orthorhombic LaScO3 (Pnma) by PBEsol (remark: this method missed its lab check) -> computed band gap 3.93 eV [measured: band gap = 6.0 eV (onset of optical conductivity)]
polar orthorhombic (Pca21) Hf0.5Zr0.5O2 with Fe on 18.8% of the cation sites and compensating vacancies on 4.69% of the O sites, stress-free, one quasi-random Hf13Zr13Fe6O61 cell by r2SCAN (remark: not checked against measurements) -> computed band gap (counting any defect levels) 1.47 eV
wurtzite-structure GaN with 4.17% of its cation sites occupied by Nd, stress-free, one quasi-random Ga46Nd2N48 cell by HSE06 (remark: this method missed its lab check; 4f levels left out) -> computed band gap (counting any defect levels) 3.17 eV
Ba-doped tetragonal (P42/nmc) ZrO$_2$ with Ba on 3.12% of cation sites and compensating vacancies on 1.56% of O sites, clamped to the polar phase's (111) plane at -2% biaxial strain, in its own lowest orientation, one quasi-random Zr31BaO63 cell by PBEsol (remark: not checked against measurements; the tetragonal cell is distorted, and is tetragonal only on average) -> computed band gap (counting any defect levels) 3.93 eV
La,Gd-codoped m-Hf$_{0.5}$Zr$_{0.5}$O$_2$ (P21/c), 3.12% La and 3.12% Gd per cation site, compensating V_O on 1.56% of O sites, stress-free, one quasi-random Hf15Zr15LaGdO63 cell by r2SCAN+rVV10 (remark: not checked against measurements; 4f levels left out) -> computed band gap (counting any defect levels) 4.01 eV
polar Pca2₁ ZrO$_2$ containing Ca on 3.12% of cation sites together with compensating O-site vacancies on 1.56% of O sites, (111) film at -1% biaxial strain, one quasi-random Zr31CaO63 cell, lowest unconstrained path found for polarization reversal in 32 formula units by HSE06 on r2SCAN+rVV10 geometries -> computed band gap (at the transition state) 5.42 eV
180° (110) domain wall of tetragonal BaTiO$_3$, at -3% biaxial strain across the polar axis by HSE06 on r2SCAN+rVV10 geometries (remark: not checked against measurements) -> computed band gap (of a single domain, on the supercell's k-mesh) 3.48 eV, computed band gap (with the walls, on the supercell's k-mesh) 3.46 eV, valence band edge relative to a single domain's 0.01 eV, conduction band edge relative to a single domain's -0.02 eV
wurtzite-structure AlN with 16.7% of its cation sites occupied by Gd, (0001) film at 0% biaxial strain, one quasi-random Al40Gd8N48 cell, uniform polarization reversal through the layered hexagonal structure by HSE06 on r2SCAN+rVV10 geometries (remark: 4f levels left out) -> computed band gap (at the transition state) 3.15 eV
(Zn, Si)-codoped w-AlN with Zn on 4.17% and Si on 4.17% of cation sites, stress-free, one quasi-random Al44Zn2Si2N48 cell by HSE06 on r2SCAN+rVV10 geometries (remark: this method missed its lab check) -> computed band gap (counting any defect levels) 5.18 eV
monolayer Bi2Se3 on a polar monolayer of α-In2Se3, 1×1 on 1×1 cells, the polar layer strained to fit, the polar layer's dipole towards Bi2Se3, which lies on its fourfold side by optB86b-vdW (remark: not checked against measurements) -> computed band gap 0.25 eV
polar Pca2₁ Hf$_{0.5}$Zr$_{0.5}$O$_2$ containing Ga on 6.25% of cation sites together with compensating O-site vacancies on 1.56% of O sites, clamped to the polar phase's (001) plane at -2% biaxial strain, in its own lowest orientation, one quasi-random Hf15Zr15Ga2O63 cell by HSE06 on r2SCAN+rVV10 geometries (remark: not checked against measurements) -> computed band gap (counting any defect levels) 5.13 eV
wurtzite-structure AlN with 16.7% of its cation sites occupied by La, stress-free, one quasi-random Al40La8N48 cell by LDA (remark: the same calculation in HSE06 missed its lab check) -> computed band gap (counting any defect levels) 2.36 eV
Te-doped tetragonal ZrO$_2$ (P42/nmc) with 6.25% of the cation sites substituted, stress-free, one quasi-random Zr30Te2O64 cell by HSE06 on r2SCAN+rVV10 geometries (remark: not checked against measurements) -> computed band gap (counting any defect levels) 4.61 eV
tetragonal (P42/nmc) ZrO2 with V on 12.5% of the cation sites and compensating vacancies on 3.12% of the cation sites, stress-free, one quasi-random Zr27V4O64 cell by HSE06 (remark: not checked against measurements; the tetragonal cell is distorted, and is tetragonal only on average) -> computed band gap (counting any defect levels) 3.85 eV
monoclinic polymorph of ZrO$_2$ (space group P21/c), clamped to the polar phase's (111) plane at +1% biaxial strain, in its own lowest orientation by HSE06 on r2SCAN+rVV10 geometries (remark: not checked against measurements) -> computed band gap 5.55 eV
Sn-doped tetragonal HfO$_2$ (P42/nmc) with 6.25% of the cation sites substituted, clamped to the polar phase's (111) plane at +2% biaxial strain, in its own lowest orientation, one quasi-random Hf30Sn2O64 cell by HSE06 on r2SCAN+rVV10 geometries (remark: not checked against measurements; the tetragonal cell is distorted, and is tetragonal only on average) -> computed band gap (counting any defect levels) 5.99 eV
Dy-doped tetragonal (P42/nmc) HfO$_2$ with Dy on 12.5% of cation sites and compensating vacancies on 3.12% of O sites, stress-free, one quasi-random Hf28Dy4O62 cell by r2SCAN (remark: not checked against measurements; the tetragonal cell is distorted, and is tetragonal only on average; 4f levels left out) -> computed band gap (counting any defect levels) 4.80 eV
layered Ruddlesden-Popper perovskite Ba$_3$Hf$_2$O$_7$, (001) film at 0% biaxial strain, space group I4/mmm by HSE06 on r2SCAN+rVV10 geometries (remark: not checked against measurements) -> computed band gap 5.19 eV
Zn-doped tetragonal (P42/nmc) Hf$_{0.5}$Zr$_{0.5}$O$_2$ with Zn on 3.12% of cation sites and compensating vacancies on 1.56% of O sites, clamped to the polar phase's (001) plane at +2% biaxial strain, in its own lowest orientation, one quasi-random Zr16Hf15ZnO63 cell by PBEsol (remark: not checked against measurements; the tetragonal cell is distorted, and is tetragonal only on average) -> computed band gap (counting any defect levels) 3.93 eV
polar Pca2₁ Hf$_{0.5}$Zr$_{0.5}$O$_2$ containing Co on 3.12% of cation sites together with compensating O-site vacancies on 1.56% of O sites, stress-free, one quasi-random Zr16Hf15CoO63 cell by r2SCAN+rVV10 (remark: not checked against measurements) -> computed band gap (counting any defect levels) 2.14 eV
(Zn, W)-codoped w-AlN with Zn on 25% and W on 8.33% of cation sites, stress-free, one quasi-random Al32Zn12W4N48 cell, uniform polarization reversal through the layered hexagonal structure by r2SCAN+rVV10 (remark: a structure wasn't relaxed in its final electronic state; an electronic state is unsure; a structure has almost no gap, so the k-mesh may be too coarse) -> computed band gap (at the transition state) 0.00 eV
polar Pca2₁ HfO$_2$ containing Mg on 3.12% of cation sites together with compensating O-site vacancies on 1.56% of O sites, (111) film at -3% biaxial strain, one quasi-random Hf31MgO63 cell, uniform polarization reversal with oxygen crossing the cation planes, through Pbcm by HSE06 on r2SCAN+rVV10 geometries -> computed band gap (at the transition state) 5.19 eV
(Zn, Ti)-codoped w-AlN with Zn on 25% and Ti on 25% of cation sites, stress-free, one quasi-random Al24Zn12Ti12N48 cell by HSE06 on r2SCAN+rVV10 geometries (remark: this method missed its lab check) -> computed band gap (counting any defect levels) 2.26 eV
rutile TiO2 with 1 Be for Ti and 2 F for O in 8 formula units, lowest arrangement found, stress-free, space group Cm by DD-PBE0 on r2SCAN+rVV10 geometries (remark: not checked against measurements) -> computed band gap 3.66 eV